Computed values

We ran PET-MAD-S 1.6 (machine-learned potential) on BeZnSe2 in P3m1 (-1.5% [0001] uniaxial strain) and found that its lattice thermal conductivity (κxx + κyy + κzz)/3 at 300 K is 23.25 W m-1 K-1, its lattice contribution to the thermal conductivity normal to the c axis at 300 K is 25.21 W m-1 K-1, its lattice thermal conductivity parallel to c (300 K) is 19.32 W m-1 K-1 and its average κL at 300 K (isotopically pure) is 25.64 W m-1 K-1.
When Na3MnH6 in R-3 is calculated with PET-OMat-S (machine-learned potential) (remark: without LO-TO splitting), the maximum zone-center phonon frequency (no LO-TO splitting) is 1789 1/cm.
We ran GW (G₀W₀@HSE06) on Na3Hg2In3Te8 in P-4 (at 1.5 GPa) and found that its calculated band gap is 1.67 eV.
When TaNO in C2/m (-1.5% uniaxial strain along [001]) is calculated with DFT (r2SCAN), the calculated band gap is 2.65 eV. In the lab, unstrained TaNO (C2/m) shows an optical gap of 2.15 eV (roughly, at an unstated temperature).
When ZnY2F8 in C2/m is calculated with B3LYP, the calculated Eg (direct) is 8.958 eV.
When LaAg4Al2 in I4/mmm is calculated with PET-OMat-S (machine-learned potential), the C44 is 28.05 GPa, the Poisson's ratio (Voigt–Reuss–Hill average) is 0.345, the longitudinal wave speed cL in a polycrystal is 3.929 km s⁻¹, the speed of sound (shear waves, polycrystal) is 1.909 km s⁻¹ and the θD^el is 236.6 K.
We ran DFT (r2SCAN) on AgScSnS4 in Imma and found that its density ρ is 4.259 g/cm3, its average nearest-neighbour interatomic distance is 2.524 Å, its unit-cell edge length a is 7.576 Å, its b lattice parameter is 7.636 Å, its c-axis lattice parameter is 10.78 Å and its mean distance between the scandium site and the 6 closest atoms is 2.599 Å.
We ran DFT (PBEsol) on FeAs2 in I4/mcm and found that its density ρ is 8.129 g/cm3, its average nearest-neighbour interatomic distance is 2.497 Å, its unit-cell edge length a is 5.631 Å, its c-axis lattice parameter is 5.300 Å and its mean distance between the arsenic site and the 15 closest atoms is 2.890 Å. When FeAs2 (loellingite, Pnnm) is measured, the density is 7.4 g/cm³.